DFT results

compound  symmetry  system  expt.  method  remark  result
cubic Rh₂ZnAl intermetallic  No. 225  -  -  r2SCAN meta-GGA  -  ρ 9.37 g cm⁻³; energy relative to competing phases 7 meV atom⁻¹; cohesive energy 4.84 eV/atom; DOS(EF) 0.26 per eV per atom
monoclinic LiCuMgSnS₄  No. 7  -  -  HSE06 hybrid DFT  -  calculated energy band gap 2.38 eV
orthorhombic W₃MoC₄ (tungsten molybdenum carbide)  No. 42  -  -  r2SCAN meta-GGA  -  calculated energy band gap 0.00 eV
rhombohedral CuInF₆ (copper indium fluoride)  No. 148  (01-12)-oriented surface  -  HSE06, as a correction to r2SCAN+rVV10  -  HSE06 ionisation potential (IP) 11.84 eV; HSE06 electron affinity of the most stable surface 7.78 eV
alpha-MoO₃  -  -  volume 12.68 Å³/atom (diffraction)  r2SCAN+U  -  volume 12.2 Å3/atom
Ni6RuAl5Si3  R3m  -  -  r2SCAN meta-GGA  -  formation energy per atom -0.56 eV/atom
tetragonal MgPd₂Al intermetallic  No. 139  -  -  r2SCAN meta-GGA  -  ρ 7.40 g cm⁻³; energy relative to competing phases 8 meV atom⁻¹; cohesive energy 4.21 eV/atom; DOS(EF) 0.36 per eV per atom
monoclinic Li₃Zr₂Ir₄Te₁₂ (lithium zirconium iridium telluride)  No. 10  -  -  r2SCAN+D4  -  volume 24.7 Å3/atom
La6NiCu2Ge3  P21/m  -  -  r2SCAN meta-GGA  -  formation energy per atom -0.59 eV/atom
rhombohedral Ca₂YbCd₂As₂Se₂  No. 166  neutral V_Se center  -  r2SCAN meta-GGA  -  change in total cell magnetization due to one vacancy 0.00 μ_B
monoclinic Ag₃As₂O₇  No. 14  -  -  r2SCAN meta-GGA  -  volume 14.5 Å3/atom
trigonal ScHfZrFe₅Co  No. 164  -  -  r2SCAN meta-GGA  -  largest local moment 2.57 μ_B; magnetic polarization J 0.93 T; magnitude of the spin polarization at the Fermi level 0.00 %; FM stabilisation energy against the most favourable competing order 92 meV per magnetic atom
chalcopyrite CdSiAs2  I-42d  -  band gap 1.6 eV, density 5.12 g/cm³ (chalcopyrite, 298 K, X-ray)  HSEsol  -  calculated smallest direct gap 1.54 eV; ρ 5.17 g cm⁻³; energy relative to competing phases -54 meV atom⁻¹
tetragonal SnGe₄Si  No. 86  -  -  r2SCAN+rVV10  -  magnetic moment 0.00 μ_B/atom
tetragonal Hg₂SiS₄ (001) surface  No. 121  -  -  r2SCAN+rVV10  about 0.4 eV less on a face of like energy; the crystal distorts in a learned potential  semilocal ionisation potential IP = E_vac − EV 6.34 eV; depth of the conduction band minimum below the vacuum level in semilocal DFT 4.87 eV
rhombohedral IrAg₅₃Au₆Zn₂₀ intermetallic  No. 160  (0001)-oriented surface  -  r2SCAN meta-GGA  -  surface energy σ 0.87 J/m2
ZnMnO2  I41/amd  ion: H, by: interstitial, directions: 3  -  HSE06 (on a learned potential's structures, which DFT didn't relax again where its forces were small, with any size correction from that potential's own relaxations, and in HSE06's lattice)  -  HSE06-calculated migration energy Em for 3D diffusion of H_i 0.50 eV
monoclinic Au₅Zn intermetallic  No. 12  -  -  r2SCAN meta-GGA  -  volume 16.9 Å3/atom
orthorhombic Mg₂TaN₃ (magnesium tantalum nitride)  No. 63  -  -  DD-r2SCANH with spin-orbit coupling  -  offset of the lowest direct gap above the band gap computed with DD-r²SCANH 0.08 eV
triclinic Cs₁₂Ag₅BiCuV₅Te₂₄  No. 1  -  -  r2SCAN+rVV10  -  formation energy per atom -0.72 eV/atom
cubic Li₁₂O₄ICl₃  No. 229  -  -  r2SCAN meta-GGA  -  magnetic moment 0.00 μ_B/atom
AlTiTaO6  P42nm  -  -  r2SCAN meta-GGA  -  volume 10.3 Å3/atom
LiMg4Zn2AlTe8  I-4m2  -  -  r2SCAN meta-GGA  -  volume 31.6 Å3/atom
orthorhombic HfZrMnFeSi₂  No. 26  -  -  r2SCAN meta-GGA  -  ρ 7.82 g cm⁻³; energy relative to competing phases 16 meV atom⁻¹; cohesive energy 5.59 eV/atom; DOS(EF) 0.43 per eV per atom